Calculated properties

ilmenite NiTiO3 (space group #148) was studied in TM, where its net magnetic moment μ equals 0.00 μ_B/atom. In experiments on NiTiO3 (R-3), the saturation moment per atom is 0.446 μB (in a saturating field, 1.5 K, pulsed-field magnetisation).
Within PBE0-1/3, Cs5CoSO2 (space group P4/mmm) is found to have a net magnetic moment μ of 0.22 μ_B/atom.